DFT results

Within r2SCAN+rVV10, a neutral Sn vacancy (site 2 of 2) in HfSn3O8 (C222) (36-atom cell) is found to have a computed widest gap near the Fermi level of 1.891 eV and a computed gap between filled and empty levels of 0.660 eV.
Within PBE, tungsten hemiboride (W2B) (I4/mcm, no. 140) (ε_biaxial = -2%, strain plane (001)) is found to have a density of states within about 0.4 eV of the Fermi level of 0.535 states/eV per atom.
Within r2SCAN, PtPdNi2 (Pmmm, no. 47) is found to have a density of states within about 0.2 eV of the Fermi level of 1.161 states/eV per atom, a spin polarisation near the Fermi level of -70.81 % and a largest spin moment on one atom of 0.989 μB.
hexagonal lanthanum sesquioxide (P-3m1, no. 164) was studied in r2SCAN, where its volume equals 16.4 Å³/atom. In experiments on La2O3 (Ia-3), the volume is 18.62 Å³/atom (diffraction).
The (11-20) surface of GaInSb2 (P3m1, no. 156) (t_film = 9.1 Å) was studied in HSEsol, where its ionization potential equals 5.20 eV.
Within WC, the (010) surface of GST225 (Ge2Sb2Te5) (Cm, no. 8) (t_film = 12.0 Å) is found to have an electron affinity of 4.01 eV.
Within PBEsol, Cs2H4AsPO8 (Pm, no. 6) (remark: doubtful: the cell and its end members may not have kept one structure) is found to have an energy of mixing from CsH2AsO4 and CsH2PO4 in the P21/m structure of 3.341 meV/atom.
The (11-20) surface of InAlPSb (R3m) (6.5 Å film) was studied in PW91, where its electron affinity equals 4.53 eV.
Within HSEsol, YScGeSiO7 (P1, no. 1) is found to have a computed band gap of 6.31 eV.
Within rVV10, a nanosheet of TiVP2Te6 (C2, no. 5) (1L) is found to have a cleavage energy of 0.40 J/m2.
The (010) surface of SiGe (Imm2, no. 44) (5.9-Å-thick slab passivated with hydrogen) was studied in PBEsol, where its computed band gap equals 1.32 eV. Experimentally, Si0.5Ge0.5 (alloy, amorphous) has an optical gap of 1.45 eV (film, hydrogenated a-Si,Ge:H, about 50 at.% Ge, glow discharge, Tauc plot).
bronze-phase titanium(IV) oxide was studied in Buckingham (force field), where its volume equals 11.9 Å³/atom. As measured, TiO2 (P42/mnm) has a volume of 10.38 Å³/atom (diffraction).